Simulation summary

RbK3Na4S4 [I4mm, No. 107], +3.6% [100]/[001] shear strain by r2SCAN+D4 => orientationally averaged electronic relative permittivity εr,∞ 3.263, directionally averaged long-wavelength refractive index 1.806
Ag2Pd2SnSb [P4mm, No. 99] by HISS+SOC => computed band gap Eg 0.00 eV
MgZnHfTiN4 [P2/m, No. 10] by HSE => highest Γ-point phonon frequency of the simulation cell 712.4 cm-1
In4AlBi5 [I-4, No. 82] by GGA-PBEsol => DOS near EF (about ±0.4 eV) 0.105 states/eV per atom
AlB2PAs2 [Imm2, No. 44] by WC => computed band gap Eg 0.59 eV
Sr2PtCu3 [R-3m, No. 166], same cell size and shape as Sr2PtPd3 by WC => DOS near EF (about ±0.2 eV) 0.510 states/eV per atom
KAlSeTe [I212121, No. 24], +3.6% axial strain in the [010] direction by mBEEF => strain energy 5.146 meV per atom, longitudinal stress in uniaxial tension (+) or compression (−) 1.401 GPa
Sb2O2Se [I4/mmm, No. 139] by HSE => computed direct band gap 1.612 eV
alpha-TiAu by AM05 => DOS near EF (about ±0.2 eV) 0.523 states/eV per atom, avg. Fermi velocity vF 3.964 10⁵ m/s
Si7C [I-42m, No. 121], under 5 GPa pressure by r²SCAN => lowest zone-center optical phonon frequency (negative if imaginary) 175.0 cm-1, average lattice thermal conductivity at room temperature 103.3 W m⁻¹ K⁻¹, in-plane (⊥ c) lattice thermal conductivity at room temperature 108.3 W m⁻¹ K⁻¹, κL,c(300 K) 93.48 W m⁻¹ K⁻¹, Tr(κL)/3 at room temperature with zero isotopic mass variance 109.2 W m⁻¹ K⁻¹
stannite Cu2CdGeSe4 [I-42m] by GAM (remark: without LO-TO splitting) => top zone-centre optical mode 238 cm-1 [experiment: Cu2CdGeSe4 (Pmn21): highest zone-centre phonon = 277 cm⁻¹ (powder, 295 K, micro-Raman)]
copper germanium telluride [P31m, No. 157] by HSE12s => computed band gap Eg 0.00 eV
YTlSe2 [P63/mmc, No. 194] by PET-OMAD-S (machine-learned potential) => lowest zone-center optical phonon frequency (negative if imaginary) 34.03 cm-1, average lattice thermal conductivity at room temperature 1.436 W m⁻¹ K⁻¹, in-plane (⊥ c) lattice thermal conductivity at room temperature 1.610 W m⁻¹ K⁻¹, κL,c(300 K) 1.087 W m⁻¹ K⁻¹, Tr(κL)/3 at room temperature with zero isotopic mass variance 1.439 W m⁻¹ K⁻¹
germanium monoxide [Fm-3m, No. 225] by MACE-MPA-0 (machine-learned potential) => V/N 13.7 Å³/atom
Ga4AlBN2As4 [Cm, No. 8] by GGA-PBEsol => Vickers hardness predicted by an empirical model 7.198 GPa, longitudinal wave velocity of the polycrystalline aggregate 5.505 km/s, polycrystalline transverse sound velocity 3.029 km/s, Debye temperature from elastic constants 389.7 K
Mo2Si3C5 [R3m, No. 160] by HISS => DOS near EF (about ±0.2 eV) 0.213 states/eV per atom
CsNaHgS2 [I-4m2, No. 119] by LDA+U (remark: without LO-TO splitting) => top zone-centre optical mode 286 cm-1
SnTiSe2Te2 [P2/m, No. 10] by r2SCAN+rVV10 (remark: without LO-TO splitting) => top zone-centre optical mode 259 cm-1
MgCdHg2S4 [I-42m, No. 121] by r²SCAN => lowest zone-center optical phonon frequency (negative if imaginary) 27.74 cm-1
Sr2AsI [R-3m], -1.5% uniaxial strain along [1-100] by r²SCAN => strain energy 1.298 meV per atom, longitudinal stress in uniaxial tension (+) or compression (−) -0.762 GPa
Hf2WAl3 [R-3m, No. 166] by GGA-PBEsol => DOS near EF (about ±0.2 eV) 0.654 states/eV per atom
BaSr2ZnSi2O8 [P-3m1, No. 164] by GGA-PBEsol => lowest zone-center optical phonon frequency (negative if imaginary) -38.68 cm-1, orientationally averaged electronic relative permittivity εr,∞ 3.564, directionally averaged long-wavelength refractive index 1.888, birefringence (ne − no) 0.050
SnGe3Se2Te2 [Cm, No. 8] by GGA-PBEsol => V/N 25.2 Å³/atom
SnSiC [P-3m1, No. 164] by HSE => V/N 17.6 Å³/atom